First-principles data

AuRhO2 (space group R-3m), +3.6% shear strain between [1-100] and [0001] by HSE06 hybrid DFT (remark: doubtful) => calculated smallest direct gap 3.001 eV
ordered In<sub>0.25</sub>Al<sub>0.75</sub>S (space group P6<sub>3</sub>mc, #186), +1% biaxial strain in the (0001) plane by PBEsol+D3(BJ) => calculated smallest direct gap 1.989 eV
GaAl<sub>5</sub>P<sub>4</sub>As<sub>2</sub> (space group Cm, #8) by DFT (PBEsol) => calculated smallest direct gap 1.463 eV
Sr<sub>2</sub>ScO<sub>3</sub>F (space group P4/nmm, #129) by HSE06 hybrid DFT => calculated smallest direct gap 5.495 eV
C<sub>32</sub>H<sub>34</sub>N<sub>2</sub>O<sub>2</sub>Se<sub>2</sub> (space group P-1, #2) by r2SCANh => calculated smallest direct gap 1.458 eV
KLaO2 (space group P63/mmc), on the lattice of KYO2 by DD-r2SCANH => calculated smallest direct gap 5.896 eV
B4NP2As (space group P3m1) by r2SCAN0 => calculated smallest direct gap 1.379 eV
ZnAc<sub>2</sub>O<sub>4</sub> (space group I4/mmm, #139), -1% biaxial strain in the (001) plane by r2SCANh => calculated smallest direct gap 4.200 eV
MgC2 (space group C2/m) by HSE06 hybrid DFT => calculated smallest direct gap 4.832 eV, hole effective mass (harmonic mean over directions) 1.391 m_e
Rb2SrCdSb2 (space group P-4m2), on the lattice of Rb2SrCdAs2 by HSEsol => calculated smallest direct gap 1.509 eV
zircon scandium vanadate, -3.6% uniaxial strain along [001], other dimensions held by vdW-DF3-opt2 => calculated smallest direct gap 2.692 eV [lab value: unstrained ScVO4 (I41/amd): optical gap = 3.49 eV (77 K, lowest band of the luminescence excitation spectrum)]
Cs2TiF2Br2Cl2 (space group Fmmm) by r2SCAN meta-GGA => calculated smallest direct gap 2.148 eV